DFT results

With rev-vdW-DF2, we obtain for Ga₇PAs₆ (R3m) (at the lattice parameters of Al₇PAs₆) a mean electron mass of 0.03 m_e.
Calculations on CdHg₃Se₄ (R3m) with r2SCAN yield a calculated band gap of 0.00 eV.
With PBEsol, we obtain for Zr₃As (I4̄) a density of states within about 0.4 eV of the Fermi level of 0.854 states/eV per atom.
With HSE06, we obtain for YbH₄P₂ (I4₁/amd) a density of 3.451 g/cm³, a mean distance to the nearest neighbour of 1.640 Å, a lattice constant a of 5.973 Å, a lattice constant c of 12.89 Å and a mean distance from the P site to its 2 nearest neighbours of 1.414 Å.
Calculations on Cu₂MgSnS₂Se₂ (C2) with GAM yield an energy of formation of -0.39 eV/atom.
With r2SCAN, we obtain for C15 ScNi₂ (uniaxially strained by +1% along [001]) a density of 6.695 g/cm³, a mean distance to the nearest neighbour of 2.553 Å, a shortest distance from Sc to its first shell of neighbours of 2.833 Å, a longest distance from Sc to its first shell of neighbours of 2.968 Å and a mean transverse strain of -0.347 %.
Calculations on CoCuAs (F4̄3m) with LDA+SOC yield a density of states within about 0.2 eV of the Fermi level of 0.885 states/eV per atom.
With r2SCAN, we obtain for Cr2B3 (Cmcm) (+2.4% shear strain between [100] and [001]) a mean distance to the nearest neighbour of 1.901 Å, a shortest distance from B to its first shell of neighbours of 1.700 Å and a longest distance from B to its first shell of neighbours of 1.762 Å.
Calculations on NbB₄ (Immm) with N12 yield a density of states within about 0.2 eV of the Fermi level of 0.272 states/eV per atom.
With BLYP, we obtain for VFeGa (I4mm) a density of states within about 0.2 eV of the Fermi level of 0.660 states/eV per atom and a mean Fermi velocity of 1.854 10⁵ m/s.
Calculations on Na₆O₂ClBr (Cmmm) with LAK yield a calculated smallest direct gap of 2.614 eV.
With PET-OMat-S (machine-learned potential), we obtain for AuInS₂ (P4₂/m) a shear modulus (Hill average) of 3.82 GPa, a Young's modulus (Hill average) of 9.32 GPa, an elastic constant C11 of 8.33 GPa, an elastic constant C12 of -1.89 GPa, an elastic constant C13 of 3.00 GPa and an elastic constant C33 of 45.79 GPa.
Calculations on AuNi₂Sn₂ (Pmma) with r2SCAN yield a density of states within about 0.2 eV of the Fermi level of 0.413 states/eV per atom.
With r2SCAN, we obtain for Hf₂Ti₂Cd₂AlGa (Pmm2) (at the lattice parameters of Hf₂Ti₂In₂AlGa) a density of states within about 0.4 eV of the Fermi level of 0.842 states/eV per atom.
Calculations on MgY₅Mn₃Ni₃ (Imm2) with PBEsol yield a density of 5.891 g/cm³, a mean distance to the nearest neighbour of 2.859 Å, a lattice constant a of 4.753 Å, a lattice constant b of 14.31 Å, a lattice constant c of 6.712 Å and a mean distance from the Y site to its 14 nearest neighbours of 3.114 Å.
With WC, we obtain for LaMnIn5 (P4/mmm) (-0.5% biaxial strain in the (100) plane) a density of states within about 0.2 eV of the Fermi level of 0.600 states/eV per atom, a spin polarisation near the Fermi level of -26.55 % and a largest spin moment on one atom of 2.989 μB.
Calculations on SiGe (I4̄m2) (at the lattice parameters of SiSn) with PBEsol yield a density of states within about 0.2 eV of the Fermi level of 0.457 states/eV per atom and a mean Fermi velocity of 11.58 10⁵ m/s.
In the lab, MoNi4 (I4/m) shows a band gap of 0 eV (metallic, no gap). Calculations on MoNi₄ (I4/m) with LAK yield a calculated band gap of 0.00 eV.
Calculations on NiCo₂Cu₂Al (Imm2) with PET-OMat-S (machine-learned potential) yield a lowest optical phonon at the zone centre (negative if imaginary) of -104.9 cm⁻¹.
Calculations on Mg2Ti3GaO8 (R-3m) with SevenNet-0 (machine-learned potential) yield a bulk modulus of 154 GPa.
With PBEsol, we obtain for NiAgAs (F4̄3m) a bulk modulus of 125 GPa.
With RS-DDH, we obtain for Cs₂TlBr₃ (Immm) a calculated band gap of 5.63 eV.
Calculations on Au₄Zn₄Ge (I4/mmm) with HSE12s yield a density of states within about 0.2 eV of the Fermi level of 0.247 states/eV per atom.
Calculations on Y₅CoPd₄ (P4/mmm) with PBEsol yield an energy of formation of -0.71 eV/atom.